First-principles data

tetragonal In₃P₂As (space group I4̄m2, No. 119) / PBEsol+D3 / configurational energy (C222 ordering taken as zero): 0.464 meV/atom
Cd5Zn3Te8 (space group Cm) / MACE-MPA-0+D3(BJ) (machine-learned potential) / cell volume per atom: 32.5 Å3/atom
orthorhombic NiBaF₄ (space group Cmc2₁, No. 36), uniaxial strain ∥ [100]: +0.75% / DFT (PBEsol) / unit cell dimension a: 4.167 Å / b: 14.34 Å / lattice constant c: 5.731 Å / density ρ: 5.274 g/cm^3 / mean nearest-neighbour distance: 2.082 Å / shortest Ba–neighbor distance in the first coordination shell: 2.604 Å [lab value: NiBaF4 (Cmc21): a = 4.14 Å (on the paper's own axes)]
trigonal Al₂GaInP₄ (space group P3m1, No. 156), P3m1-type order, 10% pairs of dissimilar atoms / DFT (PBEsol) / cell volume per atom: 21.5 Å3/atom
rhombohedral ordered ZnS₀.₂Te₀.₈ (space group R3m, No. 160) / PET-OMat-S (machine-learned potential) / cell volume per atom: 27.6 Å3/atom
SnSiC2 (space group P3m1) / HSE06@PBE / computed Eg^dir: 2.480 eV
tetragonal MnTiSr₂O₆ (space group P4/mmm, No. 123), under 8 GPa pressure / PET-OMat-S (machine-learned potential) (remark: not the ground state) / cell volume per atom: 11.4 Å3/atom
rhombohedral ordered In₁.₅Ga₀.₅O₃ (space group R3, No. 146), uniaxial strain ∥ [0001]: +1.2% / DFT (PBE) / unit cell dimension a: 5.426 Å / lattice constant c: 14.58 Å / density ρ: 6.837 g/cm^3 / mean nearest-neighbour distance: 2.077 Å / shortest O–neighbor distance in the first coordination shell: 1.996 Å / maximum distance from O to its first-shell neighbors: 2.312 Å
ullmannite NiSbS, ε_biax = +1.6% in the (001) plane / MACE-MPA-0 (machine-learned potential) / cell volume per atom: 18.0 Å3/atom [lab value: unstrained NiSbS (P213): volume = 17.41 Å³/atom (diffraction)]
tetragonal NiCo₄Ge₁₀ (space group I4/mmm, No. 139) / DFT (PBEsol) / formation energy: -0.22 eV atom⁻¹
cubic SnZnPt₂ (space group F4̄3m, No. 216), under 16 GPa pressure / DFT (r2SCAN) / electronic density of states near the Fermi level (within about 0.2 eV): 0.351 states/eV per atom / average vF: 9.514 10⁵ m/s
monoclinic In₄P₃Cl₃ (space group Cm, No. 8) / MACE-MPA-0 (machine-learned potential) / lowest zone-center optical phonon frequency (negative if imaginary): 14.70 cm-1
cubic K₂SiF₆ / B3LYP / computed band gap: 9.57 eV [lab value: optical gap = 9.6 eV (powder, 7.3 K, exciton peak in synchrotron VUV luminescence excitation spectrum)]
cubic ReTe₂ (space group Pa3̄, No. 205) / DFT (LDA) / cell volume per atom: 22.0 Å3/atom
tetragonal MgSb₂ (space group I4/mmm, No. 139) / DFT (LDA) / electronic density of states near the Fermi level (within about 0.4 eV): 0.503 states/eV per atom / ΔE relative to P21/m: 54.05 meV/atom
hexagonal NbSi₂, ε_biax = -1.2% in the (0001) plane / DFT (r2SCAN) / computed band gap: 0.00 eV [lab value: unstrained NbSi2 (P6222): band gap = 0 eV (a metal, no gap)]
BaSrTi2O6 (space group R3m), -2% biaxial strain in the (0001) plane / DFT (PBEsol) / cell volume per atom: 12.0 Å3/atom
rhombohedral Ga₃TiO₆ (space group R3, No. 146) / PW91 (remark: doubtful: it includes the strain energy of another functional's geometry) / formation energy: -2.05 eV atom⁻¹
rhombohedral CoRh (space group R3̄m, No. 166) / PW91 / computed band gap: 0.00 eV
V2RhCoGe2 (space group Pmn21) / DFT (r2SCAN) / formation energy: -0.32 eV atom⁻¹
Y3In5N8 (space group Cmm2), +1.2% biaxial strain in the (001) plane / DFT (PBE) / electron band mass: 0.16 m_0
orthorhombic SnMnCu₂ (space group Cmcm, No. 63), biaxially strained by -2.25% in the (100) plane, cell otherwise fixed / DFT (r2SCAN) / electronic density of states near the Fermi level (within about 0.2 eV): 0.397 states/eV per atom / spin polarization around the Fermi energy: -29.92 % / maximum local spin moment: 3.813 μ_B / strain energy: 12.77 meV/atom / mean in-plane stress σ∥ (positive = tensile): -6.188 GPa [lab value: unstrained SnMnCu2 (Heusler, Fm-3m): ordered moment = 4.1 μB (for Mn)]
alpha-Si₃N₄ (space group P31c, No. 159) / vdW-DF-cx (remark: doubtful: it includes the strain energy of another functional's geometry) / formation energy: -1.35 eV atom⁻¹ [lab value: formation enthalpy = -828.7 kJ/mol (powder, 298.15 K, fluorine combustion calorimetry)]
hexagonal diamond Si / DFT (PBEsol) / cell volume per atom: 20.1 Å3/atom [lab value: Si (Fd-3m): volume = 20.02 Å³/atom (300 K, diffraction)]